First-principles data

crystal; symmetry; case; functional; computed E_g [eV]; observed
Mg2CdZn2Se5; I-4m2, #119; -; r2SCAN0; 3.4; -
AgNbN2; R-3m, #166; -; LDA; 0.6; -
TiPd2; I4/mmm, #139; uniaxial [100] strain of +1.5%; MS2; 0.0; -
C18H12N2O2; C2; at 2 GPa; HISS; 3.8; -
Sr2Ca3Ni2; C2/m, #12; -; LDA; 0.0; -
Ge4Si7C; P3m1, #156; biaxial ε_∥ = +1.5%, (0001) plane; HSE; 0.0; -
PdNiGe; P4/nmm; -; HSE; 0.0; -
CsRbCdNiF6; F-43m, #216; spin-polarized, FM; LDA; 0.8; -
In3Al2B3P8; P222, #16; biaxial ε_∥ = +1%, (010) plane; GGA-PBEsol; 0.5; -
ZnBe2S3; Cc, #9; -; r²SCAN; 3.6; -
Sb4As2TeS3; Cm, #8; +1.6% uniaxial deformation along [010], cell otherwise fixed; HSE06+D3; 0.6; -
CsKAu2Cl8; C2, #5; shear strain of +4.5% between the [010] and [001] directions; HSE; 3.3; -
BeCu2GeS4; I-4; -1.5% biaxial strain in the (001) plane; GW (G0W0@r2SCAN); 2.1; -
GeSi4C2; R3m, #160; -; vdW-DF3-opt2; 0.0; -
C14H8Se2; Pbca; -; HISS; 3.6; -
HgBrI; Cmc21, #36; at 2 GPa; DD-RSH-CAM; 3.3; HgBrI (alloy, Cmc21) at ambient pressure: band gap = 2.7 eV (approximate absorption edge from UV-vis diffuse reflectance)
antifluorite Rb2O; Fm-3m, #225; at 0.5 GPa; evGW@r2SCAN; 3.6; -
Fe9Co2Pd; P4/mmm, #123; -; HSE; 0.0; -
K4Ca4AsP3; P-1, #2; -; HSE; 2.3; -
δ3-MoN; -; at 10 GPa; GGA-PBEsol; 0.0; MoN (hexagonal, ordered, P63mc) at ambient pressure: band gap = 0 eV (a metal, no gap)
Rb2Na2Ag2SbP; Pm, #6; -; GGA-PBEsol; 0.7; -
Al3In2N5; Immm, #71; -; HSE03; 3.1; -
Cu2Sn2PBi3; C2; -; WC; 0.0; -
Pb6S5Se; C2/m; -; HSE; 0.9; -
LaBi2O4Cl; P4/mmm, #123; using the TmBi2O4Cl cell parameters; HISS; 2.8; unstrained LaBi2O4Cl (P21/c): band gap = 2.79 eV (powder, optical absorption edge)
Co9ZnGa2; P4/mmm, #123; biaxial ε_∥ = -3%, (001) plane; GGA-PBEsol; 0.0; -
C2As4O4Se3; C2/c; -; HSE06+D3; 1.6; -
Sc4ZrAu; P4/mmm, #123; -; MS1; 0.0; -
TaV3O8; R-3; -; r2SCAN+SOC; 0.0; -
Nb2MoRu4Ag; P4/mmm, #123; biaxial ε_∥ = -2%, (001) plane; GGA-PBEsol; 0.0; -
Zr2SnTiTe8; C2/m, #12; +3% biaxial strain parallel to (001), zero out-of-plane strain; r2SCAN+D3(BJ); 0.0; -
Ga3BP4; I-42m; at 3 GPa; HSE; 1.9; -